Simulation summary

InGaZnO4 (R3m), -1% biaxial strain in the (0001) plane | DFT (PBEsol) | strain energy Es 2.133 meV/atom | average in-plane stress (tensile positive) -2.863 GPa
Sr3HfSnO7 (I4mm), +1.5% biaxial strain parallel to (001) | DFT (PBEsol) | V/N 14.6 Å^3/atom
Pb2SnGe (P-4m2), -1% uniaxial strain along [110] | r2SCAN meta-GGA | V/N 35.2 Å^3/atom
HgZn2S3 (P3m1) | r2SCAN meta-GGA | V/N 21.6 Å^3/atom
MnP-type nickel monosilicide (Pnma), +1.6% biaxial strain parallel to (001) | PET-OMat-S (machine-learned potential) (remark: doubtful: it relaxed to a cell whose proportions differ from the given one's by over 8%) | V/N 12.3 Å^3/atom; vs measured: unstrained NiSi (Pnma): volume = 12.15 Å³/atom (diffraction)
NbO2 (C2/m) | DFT (PBEsol) | density of states within about 0.4 eV of the Fermi energy 0.308 states/eV per atom
silver selenide (Pn-3m), P = 1 GPa | DFT-LDA | a 5.485 Å | mass density 5.931 g/cc | average nearest-neighbor distance ⟨dNN⟩ 2.375 Å | min. Ag–1NN distance 2.375 Å | maximum first-shell bond length around silver 2.375 Å | ΔV/V0 -1.829 %; vs measured: Ag2Se (P212121) at ambient pressure: density = 8 g/cm³
Y3TlZnP4 (P-43m), +1.6% uniaxial strain along [111] | SevenNet-0 (machine-learned potential) | strain energy Es 0.251 meV/atom | uniaxial stress (+ tensile, − compressive) 0.152 GPa
GeSSe (P21/m) | PBE+D3(BJ) | calculated bandgap 0.00 eV
delafossite CuRhO2, uniaxially strained by +1.6% along [1-100] | r2SCAN meta-GGA | a 3.123 Å | unit cell dimension c 17.00 Å | mass density 6.958 g/cc | average nearest-neighbor distance ⟨dNN⟩ 1.887 Å | min. Cu–1NN distance 1.831 Å | maximum first-shell bond length around copper 1.831 Å; vs measured: unstrained CuRhO2 (R-3m): a = 3.082, c = 17.094 Å (powder X-ray diffraction at room temperature)
Sn4Se5S3 (Cm), uniaxially strained by +3% along [001] | PBE+D3(BJ) (remark: doubtful) | static dielectric constant 17.8
Fe2Co5Pt3 (P3m1) | DFT (PBE) (remark: doubtful: it includes the strain energy of another functional's geometry) | enthalpy of formation 0.10 eV/atom
Pb5C3Ge2 (R3m) | PET-OMAD-S (machine-learned potential) | Voigt–Reuss–Hill shear modulus 17.49 GPa | polycrystalline Young's modulus (Hill) 47.51 GPa | C11 80.45 GPa | C12 39.46 GPa | C13 41.12 GPa | C33 102.0 GPa
Y2Al2GeSi (C2/m) | r2SCAN meta-GGA | density of states within about 0.4 eV of the Fermi energy 0.282 states/eV per atom
InGa2AlSb4 (Pmm2) | r2SCAN meta-GGA | a 4.416 Å | lattice parameter b 4.420 Å | unit cell dimension c 12.50 Å | mass density 5.228 g/cc | average nearest-neighbor distance ⟨dNN⟩ 2.689 Å | min. Ga–1NN distance 2.668 Å
Ca4PtO6 (R-3c) | SevenNet-l3i5 (machine-learned potential) | V/N 13.2 Å^3/atom; vs measured: volume = 12.87 Å³/atom (296 K, diffraction)
GaAl4P2Sb3 (R3m), -1.5% biaxial strain parallel to (10-10) | PET-MAD-S 1.6 (machine-learned potential) | strain energy Es 4.638 meV/atom | average in-plane stress (tensile positive) -1.931 GPa
rubidium hexafluoromanganate(IV) (Fm-3m) | r2SCAN meta-GGA | V/N 16.8 Å^3/atom; vs measured: volume = 16.64 Å³/atom (diffraction)
CaPdBr6 (R-3) | PET-MAD-S 1.6 (machine-learned potential) | Voigt–Reuss–Hill shear modulus 12.32 GPa | polycrystalline Young's modulus (Hill) 32.14 GPa | C11 42.61 GPa | C12 15.10 GPa | C13 21.39 GPa | C33 47.83 GPa
neodymium chromite (Pm-3m) | r²SCAN+rVV10 (remark: not the ground state) | net magnetic moment μ 1.20 μB/atom
Sr3Zr2NbO9 (P-3m1), uniaxially strained by +0.75% along [11-20] | PET-OMat-S (machine-learned potential) | strain energy Es 0.415 meV/atom | uniaxial stress (+ tensile, − compressive) 1.290 GPa
Sn6Pb2SSe5Te2 (Pm) | DFT (PBEsol) | me* 0.17 m₀
Tl2Zn3N2Te (P6/mmm) | DFT-LDA | enthalpy of formation 0.09 eV/atom
SrAg4As2 (R-3m) | SCAN | density of states within about 0.2 eV of the Fermi energy 0.082 states/eV per atom